First-principles data

compound	space group	case	method	remark	average volume per atom [A^3/atom]	lab value
F6 Ga1 Nb1	P312	+0.8% (0001) biaxial strain	r²SCAN	doubtful: it relaxed to a cell whose proportions differ from the given one's by over 8%	18	-
ordered MgS₀.₅Te₀.₅	Pmn2₁	under an applied pressure of 1.5 GPa	PET-OMat-S (machine-learned potential)	-	27	-
wurtzite gallium arsenide	-	+1.5% (112̄0) biaxial strain	r²SCAN	-	23	unstrained GaAs (F-43m): volume 22.59 Å³/atom (diffraction)
YZnNiGe2	I-4m2	-	r²SCAN	-	17	-